Computed values

compound  symmetry  case  method  remark  result  experimental value
CoIn2Ni2  No. 107  -  HSE06  -  net spin moment 0.4 Bohr magnetons per atom  -
AgSc2  No. 139  -  HSE06  doubtful: it includes the strain energy of another functional's geometry  heat of formation -0.1 eV atom⁻¹  -
Ag2Ca3Ir2N2Sr  No. 69  -  OFR2  -  DOS near E_F (about ±0.2 eV) 0.417 states/eV per atom  -
Ge2PbSSe2  No. 44  -  SOGGA11  doubtful: it relaxed to a cell whose proportions differ from the given one's by over 8%  calculated minimum direct energy gap 0.142 eV  -
dreyerite (BiO4V)  -  +2.25% [001] uniaxial strain, lateral dimensions fixed  LDA  -  calculated minimum direct energy gap 2.368 eV  -
Bi2Cr2Ra  No. 139  at 0.5 GPa  r²SCAN  -  DOS near E_F (about ±0.2 eV) 0.485 states/eV per atom; largest atomic spin magnetic moment 3.976 μ_B  -
PtTa  No. 221  -  LDA  -  mean atomic volume 16 A^3/atom  -
perovskite-type YRh3B  Pm-3m  -  vdW-DF-cx  -  calculated band-gap energy 0.0 eV  band gap 0 eV (a metal, no gap)